r2SCAN meta-GGA gives ordered Hg0.6Zn0.4S [I-4m2] (under uniaxial strain of +0.5% in the [001] direction) an average electron effective mass of 0.08 m0.

HSE06 hybrid DFT predicts that Ga2S2Te [I41md] (remark: doubtful: the cell may not be fully relaxed) has an average electron effective mass of 0.42 m0.

mBEEF gives HgAsSb [P3m1] a volume per atom of 25.8 Å³ per atom.

HSE06 hybrid DFT predicts that V2KS2O [P4/mmm] (+1.6% biaxial strain parallel to (001), zero out-of-plane strain) has a total magnetic moment per atom of 0.00 μ_B/atom.

r2SCAN meta-GGA predicts that CdSbS2Cl [C2/m] has a bulk modulus B of 33 GPa.

PBEsol+D3(BJ) predicts that AuMgRbTe2 [I-4m2] has a volume per atom of 28.3 Å³ per atom.

DFT (PBEsol) gives Sn2Co2Ni [Pmma] a formation energy per atom of -0.17 eV atom⁻¹.

MACE-MPA-0 (machine-learned potential) predicts that InSbSe2 [C2/c] has a volume per atom of 28.6 Å³ per atom.

EV93 gives Ni4MnPd4 [I4/mmm] a total magnetic moment per atom of 0.85 μ_B/atom.

rev-vdW-DF2 gives Ta2GaCl6 [C2/m] (-1% biaxial strain in the (001) plane) a volume per atom of 22.7 Å³ per atom.

rVV10 gives C5H8BrIN2OSe [P-1] a bulk modulus B of 15 GPa.

HSE06 hybrid DFT predicts that ZnMnF4 [P-1] (remark: not the ground state) has a mass density of 4.412 g cm⁻³, an average nearest-neighbor distance of 2.036 Å, a unit-cell parameter a of 7.160 Å, a b-axis lattice constant of 7.156 Å and a c of 7.530 Å.

DFT (PBEsol) gives Cu2USi2 [P4/nmm] (+3% biaxial strain parallel to (100), zero out-of-plane strain) an average DOS within approximately ±0.2 eV of the Fermi level of 1.629 states/eV per atom, a spin polarization near the Fermi level of 79.62 %, a maximum site-projected spin moment of 2.006 Bohr magnetons, an E_strain of 25.35 meV/atom and a mean in-plane normal stress in the tension-positive convention of 8.199 GPa. In experiments on unstrained Cu2USi2 (I4/mmm), the ordered moment is 2 μB (for U, neutron powder diffraction).

MS-B86bl predicts that MoTi3HfSe10 [P3m1] (remark: doubtful: it includes the strain energy of another functional's geometry) has a formation energy per atom of -0.95 eV atom⁻¹.

DFT (PBEsol) gives SnAu2Bi2 [P3m1] (remark: doubtful: it relaxed to a cell whose proportions differ from the given one's by over 8%) a volume per atom of 25.8 Å³ per atom.

r2SCAN meta-GGA gives TaAg3S3Te [R3m] a Debye temperature from elastic constants of 159.3 K.